Calculated properties

tetragonal Ti$_{10}$SrBa$_9$O$_{30}$ (No. 75) by revPBE+D3 (remark: of the electrons alone, at long wavelengths) => refractive index 2.45, birefringence 0.158
tetragonal AlNaGe (No. 129) by GGA-PBE => longitudinal speed of sound 4.53 km/s, transverse speed of sound 2.57 km/s, Debye temperature 304 K
CuTm2BaO5 (Pnma) by r²SCANh (remark: 4f moments left out) => spin moment of Cu 0.68 μB
LaCuOS (P4/nmm) by rVV10 => lattice constant a 4.026 Å, lattice constant c 8.582 Å [measured: a = 3.996, c = 8.517 Å (diffraction)]
monoclinic CdBi$_2$S$_4$ (No. 12), on the r2SCAN+rVV10 structure by GLLB-SC => computed least direct gap 2.62 eV
rock-salt uranium(II) oxide by r²SCANh => volume 14.6 Å³/atom [measured: volume = 14.89 Å³/atom (diffraction)]
cubic scandium sesquioxide by r²SCAN => formation energy -3.86 eV/atom [measured: formation enthalpy = -1906 kJ/mol (C-type)]
Sr-åkermanite (Sr2MgSi2O7) (P-421m) by revPBE => lattice constant a 8.155 Å, lattice constant c 5.277 Å [measured: a = 8.01, c = 5.164 Å (powder X-ray diffraction)]
B-type samarium sesquioxide by r²SCAN0 => lattice constant a 14.176 Å, lattice constant b 3.602 Å, lattice constant c 8.824 Å, cell angle β 99.87 degrees [measured: a = 14.16, b = 3.621, c = 8.84 Å (powder X-ray diffraction, on the paper's own axes)]
orthorhombic Cr$_3$B$_4$ (No. 71) by revPBE => volume 8.1 Å³/atom [measured: volume = 8.20 Å³/atom (diffraction)]
AlV4S8 (F-43m), on the r2SCAN structure by PBEsol+DMFT at 600 K with a fixed double counting, paramagnetic => computed band gap 0.00 eV
monoclinic sodium iridate (No. 12) by vdW-DF-cx => volume 11.4 Å³/atom